{"formula": "gallium telluride (Ga₂Te₅)", "sg": "P4/nnc, No. 126", "measured": "Ga2Te5 (I4/m): smallest direct gap 1.36 eV (film, optical absorption corrected for scattering)", "xc": "HSE06", "calculated minimum direct energy gap [eV]": 1.10}
{"formula": "ordered K₀.₆₂₅Na₀.₂₅Li₀.₁₂₅Si", "sg": "P2₁2₁2₁, No. 19", "xc": "HSE06", "calculated minimum direct energy gap [eV]": 2.28}
{"formula": "Ge₃Te₂Se", "sg": "P3m1, No. 156", "xc": "r2SCANh", "calculated minimum direct energy gap [eV]": 1.22, "mass per unit volume [g/cc]": 5.71, "energy above the lowest-energy combination of other phases [meV atom⁻¹]": 72}
{"formula": "HgSi₂O₅", "sg": "P2₁/c, No. 14", "xc": "r2SCANh", "calculated minimum direct energy gap [eV]": 5.20, "calculated E_gap with SO coupling [eV]": 4.77, "mass per unit volume [g/cc]": 4.78, "energy above the lowest-energy combination of other phases [meV atom⁻¹]": 36}